Sb2Se2Te (R3m); hybrid DFT (HSE06) (remark: doubtful: the step to a band edge, which was taken from another method's bands, may not hold here); computed minimum direct energy gap 0.270 eV
CuInSe4Zn2 (I-42m), at 1 gigapascals; hybrid DFT (HSE06); computed minimum direct energy gap 1.350 eV
PbSe2Sn (R-3m); hybrid DFT (HSE06); computed minimum direct energy gap 0.353 eV
GeO4Si (P21/c); GW (G₀W₀@PBE); computed minimum direct energy gap 5.024 eV
MoTe4W (P-6m2), at 4.5 gigapascals; B3LYP; computed minimum direct energy gap 1.707 eV
monoclinic HfO2 (P21/c); hybrid DFT (HSE06); computed minimum direct energy gap 5.766 eV; vs experiment: smallest direct gap = 5.61 eV (monoclinic, powder, 300 K, diffuse reflectance)
hexagonal trilithium phosphide (P63/mmc), +3% equibiaxial strain in (0001), other strain components zero; GW (G₀W₀@PBEsol); computed minimum direct energy gap 2.954 eV
LaLuAl2O6 (R3); DFT (PBE); computed minimum direct energy gap 5.116 eV